Calculated properties

Crystal, Space group, Case, experiment, Theory, Remark, Result
MgMn2C, R3m, -, -, r²SCAN+rVV10, -, average DOS within approximately ±0.2 eV of the Fermi level 0.357 states/eV per atom; average electron speed at the Fermi level 3.273 10⁵ m/s; spin polarisation near the Fermi level -46.11 %; largest single-site spin moment (m_max) 2.592 μB
NiAs-type magnesium telluride, -, "[1-100] axis strained by +1%, remaining dimensions unchanged", -, GLLB-SC, -, mh* (harmonic average over directions) 0.362 m0
Y2SnTe4, P-1, P-1 order, -, r2SCAN meta-GGA, -, mean atomic volume 35.1 A^3/atom
CrHfN4Ti2, Cmmm, -, -, PET-OMat-S (machine-learned potential), -, mean atomic volume 9.9 A^3/atom
As2BiCa4Mg2Sb, Cm, -, -, DFT-LDA, -, theoretical direct band gap 0.978 eV
La2LiO6Ru, C2/m, under biaxial strain of -2.4% in the (001) plane, unstrained La2LiO6Ru (P21/c): volume = 12.20 Å³/atom (diffraction), r2SCAN meta-GGA, -, mean atomic volume 11.7 A^3/atom
YbTaO4, I41/amd, -, YbTaO4 (P2/c): volume = 11.96 Å³/atom (diffraction), PET-OMat-S (machine-learned potential), -, mean atomic volume 14.4 A^3/atom
CoPtRu5Ta5, Imm2, shear strain of +6.75% between the [010] and [001] directions, -, HISS, -, average DOS within approximately ±0.4 eV of the Fermi level 0.413 states/eV per atom
Al3InLa4Zn4, Pm, -, -, DFT (PBEsol), -, ΔHf -0.43 eV/atom
CsCl-type lead(II) sulfide, -, pressure: 3 GPa, PbS (Fm-3m) at ambient pressure: volume = 26.15 Å³/atom (diffraction), r²SCAN+D3(BJ), -, mean atomic volume 22.5 A^3/atom
B8 beryllium selenide, -, pressure: 8 GPa, -, PET-OMat-S+D3(BJ) (machine-learned potential), -, mean atomic volume 13.3 A^3/atom
La2NiVO6, R-3, at 3 GPa, -, r²SCAN+rVV10, "doubtful: the run may have ended in a false, metastable or unconverged electronic or spin state", theoretical energy band gap 0.00 eV
Al4NiRu2Ti, P4mm, -, -, HSE06 hybrid DFT, -, ΔHf -0.73 eV/atom
Al4Co3Pt, P4/mmm, -, -, DFT (PBEsol), -, C33 268.6 GPa; C44 123.6 GPa; ν_VRH 0.268; polycrystalline longitudinal sound velocity 6.420 km s⁻¹; transverse elastic wave velocity in the polycrystal 3.616 km s⁻¹; elastic Debye temperature θD 522.9 K
AgF6Rb2Rh, Fm-3m, -, -, DFT (PBEsol), -, average electron effective mass 0.92 m0
krypton, Fm-3m, pressure: 4 GPa, -, HSE06+D3, -, C44 11.79 GPa; ν_VRH 0.337
As2La2MnO2Zn, P-4m2, -, -, DFT (PBEsol), -, unit-cell parameter a 4.042 Å; c-axis lattice parameter 8.919 Å; D_calc 6.607 g/cm3; average nearest-neighbor distance 2.437 Å
GeLaMn2Si, I4mm, -, -, WC, -, "average DOS within approximately ±0.2 eV of the Fermi level 0.620 states/eV per atom; spin polarisation near the Fermi level -7.92 %; largest single-site spin moment (m_max) 1.835 μB; magnetocrystalline anisotropy energy (MAE, easy axis positive) 0.356 meV/atom; MAE per unit volume (positive for easy-axis anisotropy) 3.363 MJ/m³; M_orb for the most magnetic atomic species 0.044 μB"
At2Pb, R-3m, -, -, DFT-LDA, -, mh* (harmonic average over directions) 0.364 m0
Au2BiIn, P4/mmm, -, -, rMGGAC, "doubtful: the run may have ended in a false, metastable or unconverged electronic or spin state", average DOS within approximately ±0.2 eV of the Fermi level 0.410 states/eV per atom; average electron speed at the Fermi level 10.21 10⁵ m/s
Au2CdGa2La, P-3m1, -, -, PET-OMat-S (machine-learned potential), -, softest optical mode frequency at q = 0 (negative if unstable) 31.07 cm^-1
As4BeCdPb2, I-4, "[110] axis strained by -3.6%, remaining dimensions unchanged", -, PET-OMAD-S (machine-learned potential), -, strain energy 8.990 meV/atom; σ_uniaxial (tensile > 0) -3.125 GPa
C6H14O5, C2, pressure: 3 GPa, -, mBEEF, -, theoretical energy band gap 6.91 eV
Cs2TaBr6, P-3m1, -, -, DFT (PBEsol), -, ΔHf -1.46 eV/atom
Ag2Au2Cu, I4mm, using the Ag2CuIn2 cell parameters, -, HSE06 hybrid DFT, -, theoretical energy band gap 0.00 eV
Lu3OTi, P4/mmm, using the Gd3TiO cell parameters, -, PBEsol+DMFT, -, largest long-lived d-shell local moment in the paramagnetic state 1.057 μB; maximum instantaneous local moment of a d shell 1.884 μB; quasiparticle mass renormalization 1.545
cubic silver tantalate, -, using the KTaO3 cell parameters, -, DFT (PBEsol), -, average electron effective mass 0.32 m0
Pd5Ti3, P4/mmm, pressure: 5 GPa, -, HSE12s+SOC, -, average DOS within approximately ±0.2 eV of the Fermi level 0.484 states/eV per atom
Pb7STe6, C2/m, "under biaxial strain of +1% in the (001) plane, other dimensions fixed", -, r2SCAN meta-GGA, doubtful, mh* (harmonic average over directions) 0.150 m0
Hg2MgSeTe3Zn, Aem2, -, -, PET-OMat-S (machine-learned potential), -, mean atomic volume 32.4 A^3/atom
Cu7Ru, Fm-3m, -, -, WC, -, average DOS within approximately ±0.2 eV of the Fermi level 0.676 states/eV per atom
AlAsIn4N4, I-4m2, -, -, MACE-MPA-0 (machine-learned potential), -, ΔHf -0.17 eV/atom